First-principles data

formula	symmetry	system	theory	remark	result	measured
ScInAlN3	Cm	-	PBEsol	-	electron effective mass m* 0.30 m0	-
Hg₅SSe₂Te₂	R3m, No. 160	-	SevenNet-l3i5 (machine-learned potential)	-	volume per atom 32.5 Å^3/atom	-
Ti₃AlC₂	P6₃/mmc, No. 194	-0.5% (0001) biaxial strain	PBEsol	-	calculated bandgap 0.00 eV	unstrained Ti3AlC2 (MAX phase, P63/mmc): band gap 0 eV (a metal, no gap)
ZrVSi₂	Cmmm, No. 65	-	PBE	without LO-TO splitting	highest phonon wavenumber at q = 0 (without LO–TO splitting) 365 1/cm	-
Ge₂ZrSnO₆	P4/mmm, No. 123	-	PBE	doubtful	reciprocal of the direction-averaged inverse hole effective mass 1.569 m0	-
alpha-Li₃N	-	under uniaxial strain of +1% in the [0001] direction	PBEsol	-	calculated lowest direct band-gap energy E_dir 1.223 eV	-
LiNiO₂	C2/m, No. 12	+3% (100) biaxial strain	PBE	-	total magnetic moment per atom 0.25 μ_B/atom	-
Ta₃NbO₁₀	Amm2, No. 38	under uniaxial strain of +1.5% in the [100] direction	HSE06	-	calculated lowest direct band-gap energy E_dir 4.161 eV	-
beta-Si₃N₄	-	-	revPBE	-	calculated lowest direct band-gap energy E_dir 4.528 eV	Si3N4 (cubic spinel, Fd-3m): band gap 4.8 eV (powder, soft X-ray absorption and emission spectroscopy)
YGa₆	Pm-3m, No. 221	-	rSCAN	-	volume per atom 28.9 Å^3/atom	YGa6 (P4/nbm): volume 19.07 Å³/atom (diffraction)
Pb₃Sn	C2/m, No. 12	-	PET-OMAD-S (machine-learned potential)	doubtful	E_f 0.00 eV per atom	-
In₆P₅As	C222, No. 21	-1.6% (001) biaxial strain	PET-MAD-S 1.6 (machine-learned potential)	without LO-TO splitting	highest phonon wavenumber at q = 0 (without LO–TO splitting) 331 1/cm	-
InGaN2	P3m1	-	vdW-DF-C09	-	volume per atom 13.7 Å^3/atom	-
AlN	-	-1.6% (0001) biaxial strain	LDA	-	strain-induced change in total energy 8.587 meV/atom; average of the two in-plane principal stresses (tension taken as positive) -8.085 GPa	-
LT-TiPtGe	-	-	GW (G0W0@PBE)	-	calculated lowest direct band-gap energy E_dir 2.313 eV	-
3R-TaS₂	-	-	LDA	-	incompressibility 66 GPa	-